{"formula": "Dy2SnS5", "sg": "Pbam", "xc": "r2SCANh", "remark": "4f levels left out", "calculated band gap [eV]": 1.1}
{"formula": "Zn2NiSeO6", "sg": "R3", "xc": "r2SCAN+U", "calculated band gap [eV]": 1.3}
{"formula": "Th2Cu2Sn", "sg": "Cmmm", "xc": "r2SCAN+rVV10", "calculated band gap [eV]": 0.0}
{"formula": "Zr2O(PO4)2", "sg": "Cmce", "xc": "HSE06 hybrid DFT", "calculated band gap [eV]": 6.1}
{"formula": "MgV2O6", "sg": "P-1", "xc": "HSE06 hybrid DFT", "calculated band gap [eV]": 3.9}
{"formula": "RbScSnO4", "sg": "Pm", "xc": "HSE06 hybrid DFT", "calculated band gap [eV]": 4.5}
{"formula": "CdC2O4", "sg": "P21/c", "xc": "HSE06 hybrid DFT", "calculated band gap [eV]": 5.1}
{"formula": "Zn2SiTe4", "sg": "I-42m", "xc": "HSE06 hybrid DFT", "calculated band gap [eV]": 2.0}
{"formula": "AgCuHgSiSe4", "sg": "I-4", "xc": "HSE06 hybrid DFT", "calculated band gap [eV]": 0.8}
{"formula": "Sb4SiTe7", "sg": "P-3m1", "xc": "HSE06 hybrid DFT", "calculated band gap [eV]": 0.5}
{"formula": "MgGe2O5", "sg": "Cmcm", "xc": "HSE06 hybrid DFT", "calculated band gap [eV]": 4.4}
{"formula": "CuCd2AlSe2S2", "sg": "Cm", "xc": "HSE06 hybrid DFT", "calculated band gap [eV]": 1.5}
{"formula": "hexagonal gallium phosphide", "observed": "GaP (P63mc): band gap 2.19 eV (nanostructure, film, 10 K, photoluminescence excitation)", "xc": "HSE06 hybrid DFT", "calculated band gap [eV]": 2.2}
{"formula": "Ag2In2TeS3", "sg": "C2", "xc": "HSE06 hybrid DFT", "calculated band gap [eV]": 1.3}
{"formula": "Cs2PbO2", "sg": "P-1", "xc": "HSE06 hybrid DFT", "calculated band gap [eV]": 2.7}
{"formula": "Ca3Sn2O7", "sg": "Cmc2_1", "xc": "HSE06 hybrid DFT", "calculated band gap [eV]": 4.5}
{"formula": "2H-molybdenum ditelluride", "sg": "P6_3/mmc", "observed": "band gap 1.0 eV (2H)", "xc": "DD-r2SCANH with spin-orbit coupling", "calculated band gap [eV]": 1.1}
{"formula": "CdZn4O5", "sg": "I-4m2", "xc": "DD-r2SCANH with spin-orbit coupling", "calculated band gap [eV]": 2.3}
{"formula": "Cd3BeSe4", "sg": "P-43m", "xc": "HSE06 hybrid DFT", "calculated band gap [eV]": 2.1}
{"formula": "BaCa2(AsO4)2", "sg": "R-3m", "xc": "HSE06 hybrid DFT", "calculated band gap [eV]": 5.9}
{"formula": "CuGaSeS", "sg": "Cc", "observed": "CuGaSeS (I-42d): band gap 2.08 eV (experimental value quoted from Samanta)", "xc": "DD-r2SCANH with spin-orbit coupling", "calculated band gap [eV]": 1.8}
{"formula": "BaCu2O2", "sg": "I41/amd", "xc": "r2SCAN meta-GGA", "calculated band gap [eV]": 1.6}
{"formula": "Cu3AsSe3S", "sg": "Cm", "xc": "HSE06 hybrid DFT", "calculated band gap [eV]": 0.0}
{"formula": "HoCd3Pb", "sg": "Imma", "xc": "r2SCAN meta-GGA", "remark": "4f levels left out", "calculated band gap [eV]": 0.0}